Na2B4N5H (space group Pnma) by r2SCAN meta-GGA => bulk modulus 71 GPa
BeHfN2 (space group P3m1) by HSE06 with spin-orbit coupling where it matters, averaged at 300 K, over all directions => direction-averaged hole mass from HSE06 0.57 mₑ
Cs2NaGdH4F2 (space group Imm2) by an estimate of Ce³⁺'s light (PBEsol ΔSCF and a learned potential's force constants) => estimated Ce³⁺ Stokes shift 0.33 eV, est. emission FWHM per band (Ce³⁺ doublet, 300 K) 324 meV
CuSe2O6 (010) (space group Cc) by r²SCAN+U+rVV10 => valence band maximum below the vacuum level 7.97 eV
Ba2Sr6AlV3O16 (space group P-1) by r²SCAN+U => average volume per atom 13.5 Å³/atom
CaCu5-type YCu5 (space group P6/mmm) by r2SCAN meta-GGA => average volume per atom 14.5 Å³/atom [experimental value: volume = 14.81 Å³/atom (diffraction)]
HfTiIn5 (space group Cmmm) by r2SCAN meta-GGA => bulk modulus 81 GPa
Nb3Te2Br4 (space group P-1) by r²SCAN+D4 => bulk modulus 29 GPa
Cs2Cu2SnS4 (space group Fddd) by r2SCAN meta-GGA => bulk modulus 15 GPa
Ca15Eu(O2)16 (space group I4/mmm) by PBE0 => computed bandgap 2.93 eV
NaY4GaS4 (310) (space group I4/m) by DFT (PBEsol) => surface energy γ 0.67 J/m2
TaIr2Ga2 (space group I4/mmm) by r2SCAN meta-GGA => shear modulus 56 GPa, elastic modulus (E) 153 GPa
Sc5Hf6N12 (space group P-3m1) by r2SCAN meta-GGA => bulk modulus 209 GPa
DyOF (space group R-3m) by r2SCAN meta-GGA => bulk modulus 154 GPa
27H-silicon carbide (space group P3m1) by r2SCAN meta-GGA => ion-clamped dielectric constant (r²SCAN) 6.69 [experimental value: SiC (phase not stated): electronic permittivity = 6.7 (approximate)]
BiSiAsO5 (space group P-1) by HSE06 hybrid DFT => computed minimum direct band gap 4.86 eV, computed band gap with SOC 4.50 eV
Be2Si2SbAs3 (211) (space group C2) by r2SCAN meta-GGA (remark: may be polar) => surface energy γ 1.04 J/m2
K15N16O16BrF32 (space group P1) by r²SCANh => net magnetic moment μ 0.00 μ_B/atom
Ag3NbTe4 (space group P-43m), neutral vacant Ag site by r²SCAN+rVV10 => change in net magnetic moment per vacancy 0.00 μB
LiFe5As4 (space group C2/m) by r2SCAN meta-GGA => mass per unit volume 6.87 g cm⁻³, ΔE vs. competing phases 39 meV/atom, cohesive energy 3.81 eV per atom, density of states at the Fermi level 0.38 per eV per atom
BaAg2SiSe4 (space group I222) by HSE06 with spin-orbit coupling => computed bandgap 1.22 eV [experimental value: BaAg2SiSe4 (tetragonal, I-42m): band gap = 1.83 eV]
V3Mo3Te2Se10 (space group P31m) by r2SCAN meta-GGA => mass per unit volume 6.03 g cm⁻³, ΔE vs. competing phases 72 meV/atom, cohesive energy 4.08 eV per atom, density of states at the Fermi level 0.25 per eV per atom
BaSc3InN2 (space group P4/nmm) by r2SCAN meta-GGA => bulk modulus 55 GPa
Sr7Sn10As12 (space group P2/m) by DFT (PBEsol) => mass per unit volume 5.60 g cm⁻³, ΔE vs. competing phases 6 meV/atom, density of states at the Fermi level 0.07 per eV per atom
Ni3Al4O9 (space group P-1) by r2SCAN meta-GGA => bulk modulus 205 GPa
BaSi (barium monosilicide) (space group P2_12_12_1) by r²SCANh => net magnetic moment μ 0.00 μ_B/atom
Cs3Ga13As10 (space group R-3) by DFT (PBEsol) => average volume per atom 24.4 Å³/atom
Si2AsH4 (space group R-3), neutral vacant Si site by r²SCANh => change in net magnetic moment per vacancy 0.00 μB
PbCd3Ti4O12 (space group R-3) by r2SCAN meta-GGA => mass per unit volume 5.95 g cm⁻³, ΔE vs. competing phases 8 meV/atom, cohesive energy 5.48 eV per atom
Tl4Sr8PdUNb10O40 (space group P4/m) by r²SCANh => enthalpy of formation -2.83 eV per atom
Li3GaO3 (space group R-3) by HSE06 hybrid DFT => computed bandgap 5.81 eV
ScSeS (space group P-1) by HSE06 hybrid DFT => computed bandgap 1.94 eV